DFT results

compound; symmetry; system; measured; method; remark; result
Ag2CaF6; P-1, no. 2; -; -; r2SCAN+rVV10; -; "Ag-site Vzz -18.2 ×10²¹ V/m²; asymmetry parameter η of the Ag EFG tensor 0.40; Ca-site Vzz -1.33 ×10²¹ V/m²; asymmetry parameter η of the Ca EFG tensor 0.81; magnitude of CQ(Ca) 1.31 MHz; highest NQR transition frequency for Ca 0.262 MHz"
CaYAuSe3; P21/m; 197Au Mössbauer spectrum; -; DFT (r2SCAN); -; "quadrupole splitting ΔEQ of Au 2.34 mm/s; Au-site Vzz 21.9 ×10²¹ V/m²; asymmetry parameter η of the Au EFG tensor 0.19"
MnPbKCl5; C2/c, no. 15; -; -; r2SCAN+SOC; -; "orbital moment μL of Mn for spins parallel to [1 0 0.12] 0.005 Bohr magnetons; orbital moment μL of Mn for b-axis magnetisation 0.005 Bohr magnetons"
SrPtAuIn2; P4/nmm; 197Au Mössbauer spectrum; -; DFT (r2SCAN); -; "quadrupole splitting ΔEQ of Au 0.96 mm/s; Au-site Vzz 9.08 ×10²¹ V/m²; asymmetry parameter η of the Au EFG tensor 0.00"
Pt5RuNi6; Immm, no. 71; -; -; DFT (r2SCAN); -; asymmetry parameter η of the Ru EFG tensor 0.03
rock salt LiI; -; -; LiI (Fm-3m): highest zone-centre phonon 144 cm⁻¹ (film, far-infrared transmission); r2SCAN+D4; without LO-TO splitting; highest phonon wavenumber at q = 0 (without LO–TO splitting) 134 cm-1
Sn4ZnIr; C2/m, no. 12; -; -; DFT (r2SCAN); -; "Ir-site Vzz 2.81 ×10²¹ V/m²; asymmetry parameter η of the Ir EFG tensor 0.63; magnitude of CQ(Ir) 55.4 MHz; highest NQR transition frequency for Ir 29.5 MHz"
WGdO4Cl; C2/m, no. 12; -; -; DFT (r2SCAN); -; "rms displacement u_rms of Gd along [100] at T = 298 K 0.083 Å; square root of the b-axis mean-square displacement of Gd at 298 K 0.090 Å; square root of the c-axis mean-square displacement (MSD) of Gd at 298 K 0.084 Å; rms displacement u_rms of W along [100] at T = 298 K 0.079 Å; square root of the b-axis mean-square displacement of W at 298 K 0.098 Å; square root of the c-axis mean-square displacement (MSD) of W at 298 K 0.077 Å"
GaCd2AgSe2S2; Cm, no. 8; -; -; r2SCAN+rVV10; -; "Ag root mean square displacement (1D RMSD) at 298 K 0.195 Å; Cd root mean square displacement (1D RMSD) at 298 K 0.161 Å; Ga root mean square displacement (1D RMSD) at 298 K 0.120 Å; Se root mean square displacement (1D RMSD) at 298 K 0.140 Å; S root mean square displacement (1D RMSD) at 298 K 0.132 Å"
BaSiN2; Cmce; Ce on Ba's site, in the growth that favours it most; -; r2SCAN with HSE06 band edges; -; defect formation energy with EF halfway between the VBM and CBM 0.70 eV
Sr5Ge2Sb; I4/mcm; -; -; DFT (r2SCAN); -; calculated band gap Eg 0.3 eV
glassy Se0.91Sb0.09; -; -; -; DFT (r2SCAN); -; DC dielectric constant 9.088